{"formula": "LaYO2(O2)", "sg": "Cm", "xc": "DD-RSH-CAM", "theoretical Eg (DD-RSH-CAM) [eV]": 6.96}
{"formula": "CaNbO₄", "sg": "#2", "xc": "DD-RSH-CAM", "theoretical Eg (DD-RSH-CAM) [eV]": 6.37}
{"formula": "InSnCl₃", "sg": "#148", "xc": "DD-RSH-CAM", "theoretical Eg (DD-RSH-CAM) [eV]": 3.95}
{"formula": "AgBSe₂", "sg": "#122", "xc": "DD-RSH-CAM", "theoretical Eg (DD-RSH-CAM) [eV]": 2.76}
{"formula": "X2-scandium oxyorthosilicate", "sg": "#15", "xc": "DD-RSH-CAM", "theoretical Eg (DD-RSH-CAM) [eV]": 8.38}
{"formula": "InSbO₃", "sg": "#148", "xc": "DD-RSH-CAM", "theoretical Eg (DD-RSH-CAM) [eV]": 1.87}
{"formula": "alpha-BaZr(PO₄)₂", "xc": "DD-RSH-CAM", "theoretical Eg (DD-RSH-CAM) [eV]": 8.70}
{"formula": "GaAlN2", "sg": "P3m1", "xc": "DD-RSH-CAM", "theoretical Eg (DD-RSH-CAM) [eV]": 4.92}
{"formula": "scheelite strontium tungstate", "xc": "DD-RSH-CAM", "theoretical Eg (DD-RSH-CAM) [eV]": 7.87}
{"formula": "La₃BiO₆", "sg": "#148", "xc": "DD-RSH-CAM", "theoretical Eg (DD-RSH-CAM) [eV]": 4.65}
{"formula": "ordered Cd₀.₂Zn₀.₈O", "sg": "#119", "xc": "DD-RSH-CAM", "theoretical Eg (DD-RSH-CAM) [eV]": 2.97}
{"formula": "MgCd₂S₃", "sg": "#36", "xc": "DD-RSH-CAM", "theoretical Eg (DD-RSH-CAM) [eV]": 3.68}
{"formula": "chalcopyrite zinc silicon phosphide", "xc": "DD-RSH-CAM", "theoretical Eg (DD-RSH-CAM) [eV]": 2.03, "experiment": "band gap = 2.07 eV (chalcopyrite, 298 K, pseudodirect, possibly indirect)"}
{"formula": "CuIn₂AsTe₂", "sg": "#119", "xc": "DD-RSH-CAM", "theoretical Eg (DD-RSH-CAM) [eV]": 1.01}
{"formula": "8H-silicon carbide", "xc": "DD-RSH-CAM", "theoretical Eg (DD-RSH-CAM) [eV]": 2.88, "experiment": "band gap = 2.86 eV (8H, indirect, exciton gap)"}
{"formula": "ordered In₀.₁₂₅Ga₀.₈₇₅N", "sg": "#8", "xc": "DD-RSH-CAM", "theoretical Eg (DD-RSH-CAM) [eV]": 3.11}
{"formula": "SnBrF", "sg": "#129", "xc": "DD-RSH-CAM", "theoretical Eg (DD-RSH-CAM) [eV]": 3.24}
{"formula": "Hg₃OCl₄", "sg": "#198", "xc": "DD-RSH-CAM", "theoretical Eg (DD-RSH-CAM) [eV]": 3.93}
{"formula": "AlSiCN", "sg": "#156", "xc": "DD-RSH-CAM", "theoretical Eg (DD-RSH-CAM) [eV]": 4.98}
{"formula": "Ca5CdO6", "sg": "C2/m", "xc": "DD-RSH-CAM", "theoretical Eg (DD-RSH-CAM) [eV]": 6.09}
{"formula": "Al4SnO7", "sg": "C2/c", "xc": "DD-RSH-CAM", "theoretical Eg (DD-RSH-CAM) [eV]": 5.31}
{"formula": "wurtzite-stannite copper cadmium germanium sulfide", "sg": "#31", "xc": "DD-RSH-CAM", "theoretical Eg (DD-RSH-CAM) [eV]": 2.26, "experiment": "band gap = 2.05 eV (orthorhombic wurtzite-like, quoted from earlier experiment)"}